## MgCdZnO₃ (space group P3m1, no. 156)
GW (G0W0@PBE) results
calculated electronic band gap: 2.37 eV

## Li₂NbBiO₆ (space group R3̄, no. 148), -1% (112̄0) biaxial strain
HSE06@PBE results
calculated minimum vertical band gap: 3.380 eV

## Sb₄AlGaN₆ (space group Cm, no. 8)
r²SCAN results
mass density: 4.926 g/cc
average nearest-neighbor distance: 1.972 Å
a-axis lattice constant: 14.50 Å
lattice parameter b: 3.243 Å
length of lattice vector c: 9.952 Å
interaxial angle β in the conventional cell: 105.8 °

## IrPtGeSi (space group Pm, no. 6), +1.5% (001) biaxial strain
GGA-PBE results
a-axis lattice constant: 5.624 Å
lattice parameter b: 3.694 Å
length of lattice vector c: 6.124 Å
mass density: 12.74 g/cc
average nearest-neighbor distance: 2.445 Å
smallest first-neighbour distance of silicon: 2.414 Å

## PtPd₂ (space group I4/mmm, no. 139), [100] axis strained uniaxially by -1%
SevenNet-0 (machine-learned potential) results
total energy per atom referenced to zero strain: 0.793 meV atom⁻¹
tension-positive uniaxial stress: -1.670 GPa

## NiAs-type TiAs (space group P6₃/mmc, no. 194)
GGA-PBE results
near-Fermi-level density of states (DOS, window half-width ≈ 0.2 eV): 0.822 states/eV per atom
average Fermi velocity: 2.715 10⁵ m/s

## Cu₇In₃ (space group C2, no. 5), [010] axis strained uniaxially by -2%
GGA-PBE results
largest In–ligand distance in the first coordination shell: 2.974 Å

## GeZrO₃ (space group Amm2, no. 38)
MACE-MPA-0 (machine-learned potential) results
cell volume per atom: 14.8 Å³ per atom

## Bi2Sb2S3Te3 (space group Cm)
PET-MAD-S 1.6+D3(BJ) (machine-learned potential) results
remark: without LO-TO splitting
highest phonon wavenumber at q = 0 (without LO–TO splitting): 245 cm-1

## CrB (space group Cmcm, no. 63), +2% [010] uniaxial strain, lateral dimensions fixed
r²SCAN results
calculated electronic band gap: 0.00 eV
experiment: unstrained CrB (orthorhombic, Bf type, Cmcm): band gap 0 eV (metallic, no gap)

## GeSi₃C₃Sn (space group P3m1, no. 156), at a pressure of 6 GPa
SevenNet-l3i5 (machine-learned potential) results
cell volume per atom: 13.8 Å³ per atom

## Li₃As (space group P6/mmm, no. 191)
r2SCAN+rVV10 results
cell volume per atom: 21.3 Å³ per atom
experiment: Li3As (P63/mmc): volume 16.27 Å³/atom (diffraction)

## Y₃AlN₄ (space group R3̄m, no. 166), lattice parameters set to Y₃ScN₄ values
LDA results
calculated minimum vertical band gap: 1.086 eV

## In₂PAs (space group P3m1, no. 156), P3m1 ordering, 25% unlike pairs
PET-OMat-S (machine-learned potential) results
cell volume per atom: 28.0 Å³ per atom

## defect chalcopyrite CdAl₂S₄ (space group I4̄, no. 82), +1.2% (110) biaxial strain
r²SCAN results
total energy per atom referenced to zero strain: 1.608 meV atom⁻¹
mean in-plane stress σ∥ (positive = tensile): 1.042 GPa

## SiGe₅N₈ (space group Pm, no. 6), -0.8% (001) biaxial strain
r²SCAN results
electron band mass: 0.30 m_0

## KLaSn2O6 (space group I-42m)
r²SCAN results
remark: doubtful
mh* (harmonic average over directions): 1.485 m_0

## CuGaTe₂ (space group P4/mmm, no. 123)
PET-MAD-S 1.6 (machine-learned potential) results
heat of formation: -0.08 eV atom⁻¹
experiment: CuGaTe2 (I-42d): formation enthalpy -168.2 kJ/mol

## WSnTe₄, nanosheet
revPBE results
near-Fermi-level density of states (DOS, window half-width ≈ 0.2 eV): 0.575 states/eV per atom

## CsMnP (space group P4/nmm), spins alternating (100) planes
LDA results
magnetization M: 0.00 μB/atom

## Ga₃AlN₄ (space group Pm, no. 6), +2.4% [010] uniaxial strain, lateral dimensions fixed
GFN1-xTB (tight binding) results
total energy per atom referenced to zero strain: 3.894 meV atom⁻¹
tension-positive uniaxial stress: 3.948 GPa

## Al₂Ga₃P₅ (space group I4̄m2, no. 119)
GGA-PBEsol results
electron band mass: 0.31 m_0

## La2CdMoO6 (space group R-3), -3% biaxial strain in the (0001) plane
GGA-PBEsol results
cell volume per atom: 13.3 Å³ per atom

## Zn₄S₅F₃ (space group Imm2, no. 44)
GGA-PBE results
mass density: 3.416 g/cc
average nearest-neighbor distance: 2.090 Å
a-axis lattice constant: 7.018 Å
lattice parameter b: 7.501 Å
length of lattice vector c: 8.843 Å
d_avg (Zn site to first-shell neighbours): 2.250 Å

## antiperovskite Sc₃InB (space group Pm3̄m, no. 221), at a pressure of 6 GPa
AM05 results
cell volume per atom: 18.7 Å³ per atom
experiment: Sc3InB (Pm-3m) at ambient pressure: volume 18.96 Å³/atom (diffraction)

## MgCdHg₃Te₅ (space group Imm2, no. 44)
LDA results
cell volume per atom: 33.3 Å³ per atom

## Pt₄GeSi₃ (space group Pm, no. 6), [010] axis strained uniaxially by -1.6%
CHGNet 0.3.0 (machine-learned potential) results
remark: doubtful: it relaxed to a cell whose proportions differ from the given one's by over 8%
cell volume per atom: 16.3 Å³ per atom

## YTaO4 (space group P-4m2), at 10 GPa
GGA-PBEsol results
cell volume per atom: 10.7 Å³ per atom
experiment: YTaO4 (P2/c) at ambient pressure: volume 12.22 Å³/atom (diffraction)

## La₂CoGa₇ (space group P4̄m2, no. 115)
GGA-PBE results
calculated band gap on the k-point mesh, which may exceed the true gap (0 if below 0.1 eV): 0.00 eV

## ScGaBN₃ (space group P3̄m1, no. 164)
r²SCAN results
mass density: 4.309 g/cc
average nearest-neighbor distance: 1.828 Å
a-axis lattice constant: 3.485 Å
length of lattice vector c: 12.28 Å
mean Ga-site bond distance (CN = 5): 2.057 Å

## Ge₂PBr, nanosheet, -1% in-plane biaxial strain
LDA results
remark: without LO-TO splitting
highest phonon wavenumber at q = 0 (without LO–TO splitting): 379 cm-1

## Fe₃Co₂Ni (space group P4/mmm, no. 123), +5.4% [100]/[001] shear strain
SCAN results
calculated electronic band gap: 0.00 eV